[rSCAN] (001)-oriented α-Ga surface, 6.7 Å thick film (remark: doubtful): electronic density of states near the Fermi level (within about 0.2 eV) = 0.340 states/eV per atom
[DFT (LDA)] (0001)-oriented beta-Si₃N₄ surface, 5.8 Å thick film: VBM depth below vacuum = 6.3 eV
[DFT-PBEsol] (101)-oriented CuAl2-type FeSn₂ surface, 4.1 Å thick film (remark: not the ground state): total magnetic moment per atom = 0.7 μ_B/atom
[optB88-vdW] (11-20)-oriented ordered Cd₀.₅Hg₀.₅Te surface (space group No. 156), 4.5 Å thick film: E_vac − E_CBM = 3.2 eV
[revPBE] Al, (0001)-cut slab, thickness ~12 Å, In replacing the outermost Al atoms: theoretical band gap = 0.0 eV
[DFT-PBE] NbW₂ (space group No. 65): a-axis lattice constant = 3.217 Å, cell length b = 4.535 Å, unit cell dimension c = 13.73 Å, calculated density = 15.28 g/cc, nearest-neighbor distance averaged over all atoms = 2.761 Å, separation of the closest pair of atoms = 2.741 Å
[PET-MAD-S 1.6+D3(BJ) (machine-learned potential)] Ga4AlAsPSb3 (space group P1): V/N = 25 Å³/atom
[DFT-PBE] CaH₂ (space group No. 136): V/N = 15 Å³/atom; vs lab value: CaH2 (Pnma): volume = 11.98 Å³/atom (diffraction)
[DFT (LDA)] (100)-oriented BaCuNiAs₂ surface (space group No. 119), 6.3 Å thick film: theoretical band gap = 0.0 eV
[DFT-PBE] ZrSe₂ (space group No. 29): theoretical widest DOS gap near the Fermi level E_F = 0.517 eV, theoretical energy of the lowest unoccupied state relative to the highest occupied state = 0.517 eV; vs lab value: ZrSe2 (P-3m1): optical gap = 1.2 eV (nominal composition, actually Se-deficient, optical measurements)
[DFT-PBE] (111)-oriented fluorite-type PtSn₂ surface, 11.3 Å thick film: work function = 4.1 eV
[revPBE+D3(BJ)] (10-10)-oriented ordered Mg₀.₅Zn₀.₅Se surface (space group No. 166), 5.5 Å thick film: E_vac − E_CBM = 3.9 eV